euclase (BeAlSiO4(OH)) by DFT-PBE => clamped-ion dielectric permittivity ε(∞) 2.88
Ba2TiGe2O8 [Cmm2] by DFT (r2SCAN) => clamped-ion dielectric permittivity ε(∞) 3.28
Mg4Nb2O9 [P-3c1] by DFT-PBE => clamped-ion dielectric permittivity ε(∞) 4.05
Sr(NO3)2 [Pa-3] by revPBE => clamped-ion dielectric permittivity ε(∞) 2.37; vs observed: electronic permittivity 2.46
GaAs by DFT (r2SCAN) => clamped-ion dielectric permittivity ε(∞) 11.6; vs observed: electronic permittivity 10.9 (300 K)
BiMg2VO6 [Pnma] by RPBE => clamped-ion dielectric permittivity ε(∞) 3.81
stibnite Sb2S3 by DFT (r2SCAN) => clamped-ion dielectric permittivity ε(∞) 9.91; vs observed: electronic permittivity 9.5 (along c, 320 K, infrared reflectance)
rutile ZnF2 [P4_2/mnm], geometry optimized at the r²SCAN+rVV10 level by DFT (r2SCAN) => clamped-ion dielectric permittivity ε(∞) 2.42
BaGa2Si2O8 [C2/c] by DFT (r2SCAN) => clamped-ion dielectric permittivity ε(∞) 2.70
scheelite SrWO4 by revPBE+D3 => clamped-ion dielectric permittivity ε(∞) 3.47
scheelite-type BaMoO4 by HSEsol => clamped-ion dielectric permittivity ε(∞) 3.32
CaSnSiO5 [C2/c] by PBE+D3 => clamped-ion dielectric permittivity ε(∞) 3.48
hexagonal LiIO3, geometry optimized with r2SCAN by hybrid DFT (HSE06) (remark: on the structure from r²SCAN) => clamped-ion dielectric permittivity ε(∞) 3.29; vs observed: electronic permittivity 3.61 (in the basal plane, measured optical dielectric tensor)
monoclinic Nd2Ti2O7 [P2_1] by B3LYP => clamped-ion dielectric permittivity ε(∞) 4.62
wurtzite ZnS [P6_3mc] by DFT (LDA) => clamped-ion dielectric permittivity ε(∞) 6.11; vs observed: ZnS (phase not stated): electronic permittivity 5.13 (square of refractive index)
EuWO4 [I4_1/a], geometry optimized with r2SCAN by r2SCAN with independent particles and r2SCAN's gap => clamped-ion dielectric permittivity ε(∞) 10.7; vs observed: electronic permittivity 3.24 (scheelite type)
BaFeF4 [Cmc21] by BLYP => clamped-ion dielectric permittivity ε(∞) 2.68
cubic BaZrO3 [Pm-3m] by PBE0 => clamped-ion dielectric permittivity ε(∞) 4.22; vs observed: electronic permittivity 4
rocksalt KBr by DFT-PBEsol => clamped-ion dielectric permittivity ε(∞) 2.62; vs observed: electronic permittivity 2.43 (square of refractive index)
Ca2Mg5Si8O22(OH)2 [C2/m] by HSEsol => clamped-ion dielectric permittivity ε(∞) 2.59
CoBr2 [P-3m1] by BLYP (remark: it relaxed far from the starting structure) => clamped-ion dielectric permittivity ε(∞) 3.68
β-Ga2O3 [C2/m], crystal structure from r2SCAN with D4 dispersion by DFT (r2SCAN) => clamped-ion dielectric permittivity ε(∞) 3.76; vs observed: electronic permittivity 3.7 (from n squared)